hybrid DFT (HSE06) run on Mg₂O₆SiTi (Cm) finished: calculated largest energy gap near the Fermi level = 3.746 eV, calculated energy gap between occupied and unoccupied states = 3.746 eV
PET-OMat-S (machine-learned potential) run on Ge₂Si₂TaTi (F222) (remark: without LO-TO splitting) finished: highest optical phonon frequency at Γ = 363 1/cm
optB88-vdW run on Al₂Cu(0001) surface (P3̄m1), slab thickness = 12.4 Å finished: near-Fermi-level density of states (DOS, window half-width ≈ 0.2 eV) = 0.416 states/eV per atom
DFT (r2SCAN) run on δ-WN (P-6m2), (11-20) surface, 7.2 Å film finished: surface formation energy = 1.95 J/m2
DFT-PBE run on AlGaN₂ (R3̄m) finished: calculated bandgap energy = 2.17 eV
MACE-MPA-0 (machine-learned potential) run on Al₅Ga₃N₈ (P4̄) finished: volume per atom = 11.0 Å^3/atom
DFT-PBEsol run on AgPdMn2As2 (P-4m2), (001) surface, 19.5 Å film (remark: not the ground state) finished: near-Fermi-level density of states (DOS, window half-width ≈ 0.2 eV) = 0.501 states/eV per atom, spin polarization near EF = -18.80 %, max. atomic spin moment ms = 3.914 Bohr magnetons
DFT (r2SCAN) run on face-centered cubic Th finished: volume per atom = 32.4 Å^3/atom [experiment: volume = 32.86 Å³/atom (diffraction)]
DFT-PBEsol run on AlInO₃ (R3̄c) finished: hole eff. mass (directional harmonic avg.) = 1.775 mₑ, Hill-averaged shear modulus GH = 76.41 GPa, VRH Young's modulus = 202.9 GPa, elastic stiffness constant C11 = 328.9 GPa, elastic stiffness constant C12 = 228.9 GPa, elastic stiffness constant C13 = 95.46 GPa
HSE06@PBE run on GeAsSe, neutral Ge vacancy (site 2 of 2) in a sheet, 24-atom cell finished: electron affinity χ = 4.14 eV
DFT-PBE run on Hg₂S₃SeZn₂ (P3m1) finished: heat of formation = -0.42 eV atom⁻¹
RPBE run on FeGe₂O₆Ta (Fm3̄m) (remark: doubtful) finished: near-Fermi-level density of states (DOS, window half-width ≈ 0.4 eV) = 0.296 states/eV per atom, spin polarization near EF = -95.11 %
DFT-PBEsol run on rhombohedral GeSe(112̄0) surface, slab thickness = 21.5 Å finished: ionization energy = 4.67 eV [experiment: GeSe (orthorhombic layered, Pnma): ionisation energy = 5.48 eV (XPS)]
PET-OMat-S+D3(BJ) (machine-learned potential) run on Hf₃SSe₅ (P3m1), neutral selenium on the sulfur site (Se_{S}), 36-atom simulation cell, with respect to the elemental phases finished: ΔEf = 0.54 eV
DFT (LDA) run on Cu₄HN (P4̄2m), neutral hydrogen vacancy (V_{H}), 24-atom supercell at +1.2% (001) epitaxial strain finished: calculated energy gap between occupied and unoccupied states = 0.000 eV
DFT-PBEsol run on Ge5SSe2Te2 (R3m) finished: volume per atom = 23.0 Å^3/atom
optB88-vdW run on CoPd(100) surface (Pmmn), slab thickness = 7.9 Å (remark: doubtful: it includes the strain energy of another functional's geometry) finished: surface formation energy = 2.09 J/m2
DFT-PBE run on SeZn (P6₄22), neutral hydrogen interstitial (Hᵢ), cell size N_atoms = 24 finished: displacement d_max of the most displaced host atom = 1.032 Å
DFT-PBEsol run on Na₃SSe₅Y₃ (Cm) finished: hole eff. mass (directional harmonic avg.) = 0.444 mₑ, Hill-averaged shear modulus GH = 27.18 GPa, VRH Young's modulus = 67.10 GPa, maximum zone-centre phonon frequency ω_max of the modelled cell = 240.9 1/cm, mixing enthalpy with respect to R3̄m NaYS₂ and R3̄m NaYSe₂ = 2.749 meV atom⁻¹, Poisson's ratio from the Hill-averaged bulk and shear moduli = 0.234
PET-OMAD-S (machine-learned potential) run on Cl₃GeRb(100) surface (P2₁/m), slab thickness = 16.4 Å finished: surface formation energy = 0.11 J/m2
vdW-DF run on tetragonal zircon BiO₄V(110) surface (I4₁/amd), slab thickness = 7.8 Å (remark: doubtful: it includes the strain energy of another functional's geometry) finished: surface formation energy = 0.67 J/m2
DFT-PBE run on baddeleyite-type TiO2 (P21/c), (001) surface, 4.9 Å film finished: ionization energy = 7.53 eV [experiment: TiO2 (P42/mnm): ionisation energy = 7.36 eV (single crystal, (001) face, photoelectron spectroscopy)]
DFT-PBEsol run on Cu, thin (110)-oriented layer, film thickness ~9 Å finished: near-Fermi-level density of states (DOS, window half-width ≈ 0.2 eV) = 0.288 states/eV per atom
DFT-PBE run on ThCr2Si2-type Co₂LaP₂(101) surface (I4/mmm), slab thickness = 10.6 Å finished: work function = 4.18 eV
DFT-PBEsol run on MoN₅Ti₄(100) surface (C2/m), slab thickness = 8.6 Å finished: ⟨dNN⟩ = 1.983 Å, vertical distance between the film's topmost and bottommost nuclei = 7.443 Å, minimum nearest-neighbour distance = 1.887 Å
DFT-PBEsol run on L10 IrV (P4/mmm) finished: volume per atom = 13.5 Å^3/atom [experiment: volume = 14.00 Å³/atom (diffraction)]
DFT-PBEsol run on Co₄HfSi₄Zr (P4/mmm) finished: elastic stiffness constant C33 = 350.8 GPa, elastic stiffness constant C44 = 122.3 GPa, Poisson's ratio from the Hill-averaged bulk and shear moduli = 0.260
PBE+D3(BJ) run on MoSSe₃W (Cm), neutral native molybdenum interstitial (Moᵢ), 24-atom simulation cell, with respect to the elemental phases finished: ΔEf = 2.88 eV
DFT-PBE run on LaSbO4 (Pbcn), (010) surface, 19.4 Å film (remark: doubtful: it includes the strain energy of another functional's geometry) finished: surface formation energy = 0.92 J/m2
AM05 run on marcasite-type OsP2 (Pnnm), (010) surface, 17.7 Å film (remark: doubtful: it includes the strain energy of another functional's geometry) finished: surface formation energy = 2.16 J/m2
DFT-PBEsol run on AsY, thin (001)-oriented layer, film thickness ~12 Å finished: work function = 4.05 eV
PBE+D3(BJ) run on AlGa₂In₃S₃Se₃ (Cm) finished: CBM effective mass = 0.15 mₑ